Simulation summary

Task: estimate the PET-OMat-S (machine-learned potential) result for CoPtAl<sub>2</sub> in P4/mmm.
Answer: cell volume per atom 13.2 A^3/atom

Task: estimate the GGA-PBE result for α-NaS in P-62m (at 1 GPa) (remark: without LO-TO splitting).
Answer: ω<sub>max</sub>(Γ) 465 cm^-1
In the lab, NaS (P63/mmc) at ambient pressure shows a highest zone-centre phonon of 450 cm⁻¹ (powder, Raman).

Q: What does LDA give for AlBAs2 in R3m?
A: The wavenumber of the lowest-lying optical phonon at the Brillouin zone centre (negative if imaginary) is 89.36 cm^-1.

Q: What does GGA-PBEsol give for ZrVSi<sub>2</sub> in Pmn2<sub>1</sub>?
A: The calculated E<sub>gap</sub> is 0.00 eV.

Q: What does PET-OMat-S (machine-learned potential) give for PbSi<sub>2</sub>C<sub>3</sub> in P3m1 (at 6 GPa) (remark: without LO-TO splitting)?
A: The ω<sub>max</sub>(Γ) is 887 cm^-1.

Q: What does PBE+D3(BJ) give for HfSSe in P-6m2 (remark: doubtful)?
A: The density of states within about 0.2 eV of the Fermi energy is 0.150 states/eV per atom.

Task: estimate the LDA result for ScInBi2O6 in R3.
Answer: cell volume per atom 13.7 A^3/atom

Q: What does GGA-PBEsol give for Co<sub>2</sub>Ni<sub>2</sub>SiGe<sub>3</sub> in Pm (+1.6% (001) biaxial strain)?
A: The cell length a is 5.330 angstrom, the cell parameter along the b axis is 3.355 angstrom, the c is 5.733 angstrom, the ρ is 7.795 g/cc, the average nearest-neighbor distance ⟨d<sub>NN</sub>⟩ is 2.309 angstrom and the distance from cobalt to the closest atom in its first coordination shell is 2.337 angstrom.

Q: What does revPBE give for HfO<sub>2</sub> in P4<sub>2</sub>/nmc?
A: The calculated smallest direct gap is 4.784 eV.
As measured, HfO2 (phase not stated) has a smallest direct gap of 5.9 eV.

Q: What does r²SCAN give for filled skutterudite EuRu<sub>4</sub>P<sub>12</sub>?
A: The magnetization M is 0.40 Bohr magnetons per atom.
As measured, it has a saturation moment per atom of 0.35 μB (filled skutterudite, single crystal, 2 K, near saturation at 0.3 T).

Task: estimate the PET-OMat-S (machine-learned potential) result for Al<sub>4</sub>P<sub>2</sub>AsSb in Pmm2 (-3% (010) biaxial strain) (remark: without LO-TO splitting).
Answer: ω<sub>max</sub>(Γ) 419 cm^-1

Q: What does GGA-PBE give for CsNaClI in R3m?
A: The average electron effective mass is 0.37 m₀.

Task: estimate the MACE-MPA-0 (machine-learned potential) result for Ga<sub>4</sub>Al<sub>3</sub>As<sub>6</sub>P in I-4m2 (remark: without LO-TO splitting).
Answer: ω<sub>max</sub>(Γ) 392 cm^-1

Q: What does PET-MAD-S 1.6 (machine-learned potential) give for HfTiN<sub>2</sub> in Pmmn (-3% biaxial strain in (001), no Poisson relaxation)?
A: The wavenumber of the lowest-lying optical phonon at the Brillouin zone centre (negative if imaginary) is 118.7 cm^-1.

Q: What does GGA-PBE give for Pt<sub>10</sub>AuAlP<sub>2</sub> in Pmmm (+2.25% (001) biaxial strain)?
A: The longest Au bond length in the first coordination shell is 2.913 angstrom and the strain component in the direction normal to (001) is -3.121 %.

Task: estimate the LDA result for 1T-TiSe2 in P-3m1.
Answer: c<sub>13</sub> 23.79 GPa, c<sub>33</sub> 70.36 GPa and c<sub>44</sub> 22.99 GPa
As measured, it has a C33 of 39 GPa (trigonal, single crystal, inelastic neutron scattering) and a C44 of 14.3 GPa (trigonal, single crystal, inelastic neutron scattering).

Q: What does GGA-PBE give for PtNi<sub>2</sub> in I4/mmm?
A: The cell length a is 2.682 angstrom, the c is 10.53 angstrom, the ρ is 13.70 g/cc, the average nearest-neighbor distance ⟨d<sub>NN</sub>⟩ is 2.530 angstrom, the distance from nickel to the closest atom in its first coordination shell is 2.474 angstrom and the longest Ni bond length in the first coordination shell is 2.682 angstrom.

Task: estimate the PET-MAD-S 1.6 (machine-learned potential) result for WMoS<sub>6</sub> in P4mm (remark: doubtful: it relaxed to a cell whose proportions differ from the given one's by over 8%).
Answer: c<sub>44</sub> 9.55 GPa, Poisson's ratio (Hill) 0.273, polycrystalline P-wave velocity 4.667 km s⁻¹, v<sub>t</sub> (polycrystal) 2.609 km s⁻¹ and elastic Debye temperature θ<sub>D</sub> 284.4 K

Q: What does GGA-PBEsol give for elpasolite K<sub>2</sub>NaAlF<sub>6</sub> (-2% (111) biaxial strain)?
A: The ε(0) is 6.9.

Q: What does MACE-MPA-0+D3(BJ) (machine-learned potential) give for cubic CaZrO<sub>3</sub>?
A: The bulk modulus is 168 GPa.
In experiments on CaZrO3 (Pnma), the bulk modulus is 154 GPa.

Task: estimate the SevenNet-l3i5 (machine-learned potential) result for PtAu in Pm-3m.
Answer: total energy with respect to the CuPt structure type 83.86 meV per atom

Q: What does LDA give for Na<sub>6</sub>BiAs in P4/mmm (remark: doubtful)?
A: The G<sub>Hill</sub> is 12.60 GPa, the modulus of elasticity (Hill average) is 32.54 GPa, the c<sub>11</sub> is 50.65 GPa, the c<sub>12</sub> is 3.73 GPa, the c<sub>13</sub> is 23.37 GPa and the c<sub>33</sub> is 31.73 GPa.

Q: What does MACE-MPA-0 (machine-learned potential) give for PbGeSSe in Pmc2<sub>1</sub>?
A: The cell volume per atom is 25.9 A^3/atom.

Task: estimate the PET-MAD-S 1.6 (machine-learned potential) result for LaPd<sub>3</sub>Se<sub>4</sub> in Pm-3n.
Answer: G<sub>Hill</sub> 28.90 GPa, modulus of elasticity (Hill average) 78.86 GPa, c<sub>11</sub> 143.3 GPa, c<sub>12</sub> 73.60 GPa, c<sub>44</sub> 25.51 GPa and Poisson's ratio (Hill) 0.364

Task: estimate the WC result for PdNiSi2 in P21/m (-0.75% biaxial strain in the (001) plane).
Answer: calculated E<sub>gap</sub> 0.00 eV

Q: What does LDA give for CdZnSeTe in R3m ([1-100] axis strained uniaxially by +1.5%)?
A: The strain-induced change in total energy is 1.131 meV per atom and the applied uniaxial stress (σ > 0 for tension) is 0.901 GPa.

Q: What does GGA-PBE give for Se<sub>2</sub>MoO<sub>9</sub> in Cmmm (remark: doubtful)?
A: The density of states within about 0.4 eV of the Fermi energy is 0.316 states/eV per atom.

Task: estimate the GGA-PBEsol result for Mg<sub>2</sub>CdZnSe<sub>4</sub> in C2/m.
Answer: ρ 5.524 g/cc, average nearest-neighbor distance ⟨d<sub>NN</sub>⟩ 2.696 angstrom, cell length a 12.78 angstrom, cell parameter along the b axis 3.865 angstrom, c 6.709 angstrom and ∠(a, c) of the conventional cell 100.3 degrees

Task: estimate the GGA-PBE result for a two-dimensional crystal of SnGeSb<sub>4</sub>S<sub>8</sub> (remark: doubtful).
Answer: ionization energy 6.02 eV

Q: What does GW (G0W0 from LDA) give for rock-salt KCl in Fm-3m?
A: The calculated E<sub>gap</sub> is 8.12 eV.
As measured, it has a band gap of 8.4 eV (direct).

Task: estimate the PBEsol+D3(BJ) result for anti-CdCl2-type Cs2O in R-3m (+2.4% biaxial strain in the (0001) plane).
Answer: cell volume per atom 30.6 A^3/atom
Experimentally, unstrained Cs2O (R-3m) has a volume of 33.10 Å³/atom (diffraction).

Q: What does GGA-PBE give for MgCd<sub>2</sub>HgTe<sub>4</sub> in Cm?
A: The wavenumber of the lowest-lying optical phonon at the Brillouin zone centre (negative if imaginary) is 26.83 cm^-1.